Within PBE, a mercury substitutional on antimony in ScGeSbTe4 [R3m] (1 of 4 replaced) is found to have an average DOS within approximately ±0.4 eV of the Fermi level of 0.145 states/eV per atom.
In the lab, ZrC (Fm-3m) shows a mean surface energy of 0.9 J/m². The (001) face of B1 zirconium monocarbide (slab thickness = 9.4 Å) was studied in LDA (remark: doubtful: it includes the strain energy of another functional's geometry), where its surface energy per unit area equals 1.99 J/m2.
Within PBEsol, iron [Fm-3m] (remark: doubtful) is found to have an average DOS within approximately ±0.2 eV of the Fermi level of 1.638 states/eV per atom and a ⟨vF⟩ of 3.693 10⁵ m/s.
When MgCr2O4 (Fd-3m) is measured, the ordered moment is 2.2 μB (spinel, for Cr). spinel magnesium chromite was studied in PBE (remark: not the ground state), where its maximum atom-resolved spin moment equals 3.088 μ_B.
The (11-20) face of ordered In0.5Ga0.5Te [R-3m] (slab thickness = 6.3 Å) was studied in PW91, where its surface energy per unit area equals 0.33 J/m2.
Within PBE, a 2D slab of Si7C (remark: doubtful: the cell and its end members may not have kept one structure) is found to have a mixing energy relative to isostructural C and Si sheets of 170.1 meV/atom.
Within r2SCAN, an indium substitutional on germanium (4-fold site) in ordered Ge1.5Si1.5N4 [Imm2] (1 of 6 replaced) is found to have a unit-cell parameter a of 5.665 angstrom, a cell length b of 5.731 angstrom, a c-axis length of 8.099 angstrom, a doped-site bond distance d_avg, averaged over the 4 nearest neighbours of 2.036 angstrom and a relative variation of the volume per atom of 3.681 %.
Ti2SiO6 [C2] was studied in rigid-ion Morse (force field), where its average volume per atom equals 16.6 Å3/atom.